At the DFT-PBEsol level, Ba2Mg5Ag5 (space group Pmmm) shows a formation energy of -0.21 eV per atom. According to PET-OMat-S (machine-learned potential), Hf5ZrAl2C2 (space group Amm2) has a formation energy of -0.63 eV per atom. According to r²SCAN+SOC, Ta4Nb3 (space group P6/mmm) has a formation energy of 0.13 eV per atom. According to DFT-r2SCAN, SrMgAu5 (space group I-4m2) has a formation energy of -0.58 eV per atom. According to DFT-PBEsol, AgRh3Ni3Pt2 (space group Cm) has a formation energy of 0.10 eV per atom. According to DFT-PBEsol, Ni6AuZn5 (space group P2/m) has a formation energy of -0.22 eV per atom. According to mBEEF, TiW4 (space group I4/m) (remark: doubtful: it includes the strain energy of another functional's geometry) has a formation energy of -0.07 eV per atom. At the DFT-r2SCAN level, Th4N2Bi2SO (space group C222) shows a formation energy of -1.91 eV per atom. At the r²SCAN+rVV10 level, SnZnS2 (space group P6_3mc) shows a formation energy of -0.67 eV per atom. At the OFR2 level, NiHf (space group P31m) (remark: doubtful: it includes the strain energy of another functional's geometry) shows a formation energy of -0.42 eV per atom. Experimentally, NiHf (Cmcm) has a formation enthalpy of -96.6 kJ/mol (298 K, direct synthesis calorimetry). According to DFT-HSE06, MgCd2SSe2 (space group Cmc2_1) has a formation energy of -1.01 eV per atom. At the MS1 level, Si3Ge2Sn (space group I-4m2) (remark: doubtful: it includes the strain energy of another functional's geometry) shows a formation energy of 0.09 eV per atom.